Formula & Space group & Case & lab value & Method & Result \\
\hline
orthorhombic Cd3 S2 Se2 Zn1 & Cmm2, #35 & P-on-Se substitution, on 1 of 8 sublattice sites & - & optPBE-vdW & computed widest gap near the Fermi level 0.762 eV; computed gap between filled and empty levels 0.000 eV \\
monoclinic Au8 In1 (100) & C2/m, #12 & film 17.2 angstroms in thickness & - & LDA & work function 5.0 eV \\
tetragonal Ag1 Au1 Pd6 & P4/mmm, #123 & neutral Pd antisite on the Ag site, 32-atom supercell & - & r2SCAN & density of states within about 0.4 eV of the Fermi level 1.275 states/eV per atom \\
orthorhombic Li1 Mn1 O4 & Cmcm, #63 & - & a = 5.514, b = 8.398, c = 6.359 Å (diffraction, on the paper's own axes) & HSE06 & lattice constant a 5.478 Å; lattice constant b 8.391 Å; lattice constant c 6.543 Å \\
monoclinic Mg1 O4 Si1 Zn1 & C2/m, #12 & In-on-Si substitution, on 1 of 4 sublattice sites & - & PBEsol & computed widest gap near the Fermi level 2.381 eV; computed gap between filled and empty levels 0.000 eV \\
La6C2BiSb & Fm-3m & - & - & r²SCAN+SOC & density of states within about 0.4 eV of the Fermi level 0.692 states/eV per atom; energy of mixing from La3CSb and La3CBi in the Pm-3m structure 0.842 meV/atom \\
cubic Ba2 Ca1 Fe1 O6 & Fm-3m, #225 & - & - & LDA & net magnetic moment 0.4 μB per atom \\
orthorhombic As1 S1 Y1 (010) & Pnma, #62 & film 3.8 angstroms in thickness & - & PBEsol & electron affinity 4.8 eV \\